Calculated properties

Q: What does PET-OMAD-S (machine-learned potential) give for MoO9W2 [#65]?
A: The volume is 15.0 Å³ per atom.

Q: What does PBE give for FeLi2MnO4 [#119] ([110] axis strained uniaxially by +1%)?
A: The density of states within about 0.2 eV of the Fermi level is 0.434 states/eV per atom, the spin polarisation near the Fermi level is -42.11 %, the largest spin moment on one atom is 3.780 μB, the energy relative to the unstrained cell is 0.441 meV/atom and the uniaxial stress, positive in tension is 2.102 GPa.

Task: estimate the PBEsol result for Cl3Y [#176].
Answer: volume 23.0 Å³ per atom
Measurements on Cl3Y (C2/m) find a volume of 31.05 Å³/atom (diffraction).

Q: What does PBEsol give for AlMnRu6 [#123] (cell parameters taken from MnNi6Al)?
A: The magnetic moment is 0.08 μB per atom.

Q: What does MACE-MPA-0 (machine-learned potential) give for MnZn2S3 [I-4m2]?
A: The formation energy is -0.74 eV per atom.

Task: estimate the LDA result for C5Ge3Pb8 [#6] (at p = 10 GPa).
Answer: volume 17.8 Å³ per atom

Task: estimate the PBE0 result for 4H-Ge [#194] ((0001) biaxial strain, ε = +1.5%) (remark: doubtful: the step to a band edge, which was taken from another method's bands, may not hold here).
Answer: computed band gap 0.37 eV

Task: estimate the PBE0@PBE result for GeSi2O6 [C222] (+3.6% biaxial strain in the (100) plane, other dimensions held).
Answer: computed band gap 6.70 eV

Task: estimate the PW91 result for Cl4MnNi [#65] (+1.5% [001]/[010] shear strain).
Answer: largest spin moment on one atom 4.189 μB, energy relative to the unstrained cell 0.388 meV/atom and shear stress 0.416 GPa

Task: estimate the LDA result for NbS6SbSr [#149].
Answer: volume 24.1 Å³ per atom

Task: estimate the PBE result for Nd2O4Pd [#139] (remark: doubtful).
Answer: mean distance to the nearest neighbour 2.078 Å, lattice constant a 3.976 Å, lattice constant c 12.74 Å and mean distance from the Pd site to its 4 nearest neighbours 1.988 Å
Measurements on Nd2O4Pd (I4/mmm) find a = 4.002, c = 12.44 Å (X-ray powder diffraction).

Q: What does PBEsol give for BaO6PbZr2 [#123]?
A: The computed band gap is 3.36 eV.

Q: What does PBE give for CdI2-type PtSe2?
A: The density of states within about 0.2 eV of the Fermi level is 0.231 states/eV per atom and the mean Fermi velocity is 4.765 10⁵ m/s.

Task: estimate the PBEsol result for a freestanding sheet of Bi2S3.
Answer: lattice constant a 3.987 Å, mean distance to the nearest neighbour 2.765 Å, height between the outermost atoms 6.595 Å, shortest distance from S to its first shell of neighbours 2.718 Å and longest distance from S to its first shell of neighbours 2.955 Å

Q: What does PET-OMat-S (machine-learned potential) give for NiW [#123] ((001) biaxial strain, ε = -3.6%) (remark: without LO-TO splitting)?
A: The highest zone-center phonon is 231 cm⁻¹.

Q: What does GFN1-xTB (tight binding) give for CSi [#194]?
A: The volume is 9.6 Å³ per atom.
Measurements on CSi (24-layer polytype, R3m) find a volume of 10.37 Å³/atom (diffraction).